DFT results

We ran r²SCAN on MnP-type nickel germanide and found that its L* (CIELAB colour) is 79, its a* is 0.00, its CIELAB yellow-blue coordinate b* is 6 and its chroma (C*<sub>ab</sub>) is 6.
We ran r2SCAN+U on CsK2WF6 (P21/c) and found that its W-projected spin moment magnitude from a calculation with spin-orbit coupling is 1.48 Bohr magnetons and its net spin magnetic moment including spin–orbit interaction is 2.96 μB per formula unit.
When K2TiTeS2 (Cmcm) is calculated with r2SCAN+rVV10, the mean atomic volume is 28.2 Å³/atom.
When ZnInPS (R3m, #160) is calculated with r2SCAN shifted to the HSE06 gap, the calculated absorption onset energy minus bandgap is 0.15 eV, the absorption threshold for vertical transitions at α = 10 μm⁻¹ is 3.28 eV, the 589 nm absorption coefficient due to k-conserving transitions is 1.5 per μm and the η<sub>max</sub> of an ideal 0.5 μm thick solar cell (direct transitions only) is 22.9 %.
When Mn2TiS6 (C2/m) is calculated with r2SCAN+rVV10, the d<sub>NN</sub>(Mn–S) is 2.33 Å and the d<sub>NN</sub>(Ti–S) is 2.41 Å.
When Ni<sub>3</sub>Fe<sub>4</sub>(PO<sub>4</sub>)<sub>6</sub> (P-1, #2) is calculated with r2SCAN+U, the B<sub>0</sub> is 119 GPa.
We ran HSE on NiGaO<sub>3</sub> (P-1, #2) and found that its calculated minimum direct band gap is 2.18 eV.
We ran r²SCAN on BaLaAgSe2S (Cmcm) and found that its r2SCAN gap without SOC is 1.91 eV.
When TiAlSi (Cmcm, #63) is calculated with r²SCAN, the EFG V<sub>zz</sub> (Ti) is -3.00 ×10²¹ V/m², the η<sub>Q</sub>(Ti) is 0.68, the magnitude of e²qQ/h at the Ti site is 17.9 MHz, the highest Ti NQR frequency is 3.65 MHz, the EFG V<sub>zz</sub> (Al) is 0.78 ×10²¹ V/m² and the η<sub>Q</sub>(Al) is 0.12.
We ran r2SCAN+rVV10 on C<sub>12</sub>H<sub>10</sub>CoN<sub>6</sub>O<sub>6</sub> (P2<sub>1</sub>/c, #14) and found that its hole effective density of states (Nv) at 300 K is 2e+21 cm^-3, its energy separation to the next valence band of the same spin is 0.00 eV and its energy offset to the valence-band maximum of the other spin channel is 0.40 eV.
We ran r²SCAN on HfTiMn (Imma) and found that its L* (CIELAB colour) is 80, its a* is -4, its CIELAB yellow-blue coordinate b* is 6 and its chroma (C*<sub>ab</sub>) is 7.
We ran r2SCAN+U+rVV10 on NiIrCl<sub>6</sub> (P-31c, #163) and found that its spontaneous magnetization is 0.067 T and its spin polarization ratio at the Fermi level is 100 %.
When TiNbSi (Pnma, #62) is calculated with r²SCAN, the elastic tensor component C<sub>44</sub> is 98.6 GPa, the elastic tensor component C<sub>55</sub> is 63.6 GPa and the elastic tensor component C<sub>66</sub> is 110 GPa.
We ran r2SCAN+U shifted to the HSE06 gap on Fe<sub>7</sub>Si<sub>2</sub>O<sub>12</sub> (C2/c, #15) and found that its refractive index extrapolated to infinite wavelength is 2.32, its optical dielectric constant is 5.36, its n at 589 nm is 1.73, its birefringence in the long-wavelength limit is 0.211, its birefringence Δn at 589 nm is 0.496 and its absorption threshold for vertical transitions at α = 1 μm⁻¹ is 0.91 eV.
When Li6CuB4O10 (P1) is calculated with HSE, the calculated E<sub>g</sub> is 4.24 eV.
We ran r²SCAN on Mn<sub>3</sub>NiRh<sub>4</sub> (Pmmm, #47) and found that its optical reflectivity R at 450 nm is 65 %, its optical reflectivity R at 550 nm is 63 %, its optical reflectivity R at 633 nm is 61 % and its optical reflectivity R at 650 nm is 61 %.
When Sc2HfIr9 (P4/mmm) is calculated with r²SCAN, the shortest Ir–Ir distance is 2.77 Å, the d<sub>NN</sub>(Sc–Ir) is 2.77 Å and the d<sub>NN</sub>(Hf–Ir) is 2.78 Å.
We ran r²SCAN on Mg<sub>6</sub>MnPt<sub>5</sub> (Immm, #71) and found that its density of states at the Fermi level is 0.24 per eV per atom.
When Bi<sub>3</sub>InSe<sub>6</sub> (R3m, #160) is calculated with GW (G0W0@r2SCAN), the calculated E<sub>g</sub> is 1.05 eV. As measured, Bi1.5In0.5Se3 (alloy, R-3m) has a band gap of 0.6 eV (film, optical).
When La<sub>4</sub>MgFe (F-43m, #216) is calculated with r²SCAN, the d(log moment)/d(log volume) is 1.68 and the bulk modulus (K) is 29.6 GPa.
When C<sub>5</sub>H<sub>12</sub>N<sub>2</sub>O (C2/c, #15) is calculated with r2SCAN+rVV10, the calculated E<sub>g</sub> is 4.98 eV.
We ran r²SCAN on Ca3OsO6 (P21/c) and found that its elastic tensor component C<sub>11</sub> is 204 GPa, its elastic tensor component C<sub>12</sub> is 106 GPa, its elastic tensor component C<sub>13</sub> is 77.7 GPa, its elastic tensor component C<sub>22</sub> is 235 GPa, its elastic tensor component C<sub>23</sub> is 79.7 GPa and its elastic tensor component C<sub>33</sub> is 218 GPa.
We ran HSE on Sr<sub>2</sub>AgCuSe<sub>2</sub>F<sub>2</sub> (P-4m2, #115) and found that its calculated minimum direct band gap is 2.19 eV and its calculated E<sub>gap</sub> with SO coupling is 2.13 eV.
We ran r²SCAN on ScCo (Pm-3m) and found that its highest spin moment in any atom-centred sphere is 1.18 Bohr magnetons.
We ran r2SCAN+U on potassium barium hexanitrocuprate(II) (Fmmm, #69) and found that its formation energy is -0.92 eV/atom.
We ran r²SCAN on Zn<sub>2</sub>Ga<sub>5</sub>Al<sub>5</sub> (C2/m, #12) and found that its formation energy is 0.12 eV/atom.
We ran r2SCAN+rVV10 on La9Bi5O5 (P4/n) and found that its elastic tensor component C<sub>16</sub> is -16.7 GPa.
When Ba3CoMn2O9 (C2/m) is calculated with r2SCAN+U, the effective mass of holes in the b direction is 1.2 mₑ, the hole effective mass along [100] is 10 mₑ and the hole effective mass perpendicular to the ab plane is 42 mₑ.
We ran r²SCAN on LaSi<sub>5</sub> (C2/m, #12) and found that its density of states at the Fermi level is 0.098 per eV per atom.
We ran r²SCAN on Yb2Te2S2O13 (P-1) and found that its Yb-projected spin moment magnitude from a calculation with spin-orbit coupling is 0.87 Bohr magnetons.
When KCaAsO<sub>4</sub> (Cmcm, #63) is calculated with r²SCAN, the B<sub>0</sub> is 72 GPa.
When YRh<sub>4</sub>GaSn<sub>2</sub> (R-3m, #166) is calculated with r²SCAN, the elastic tensor component C<sub>11</sub> is 246 GPa, the elastic tensor component C<sub>12</sub> is 140 GPa, the elastic tensor component C<sub>13</sub> is 102 GPa, the elastic tensor component C<sub>33</sub> is 124 GPa, the elastic tensor component C<sub>44</sub> is 24.9 GPa and the elastic tensor component C<sub>14</sub> is -8.3 GPa.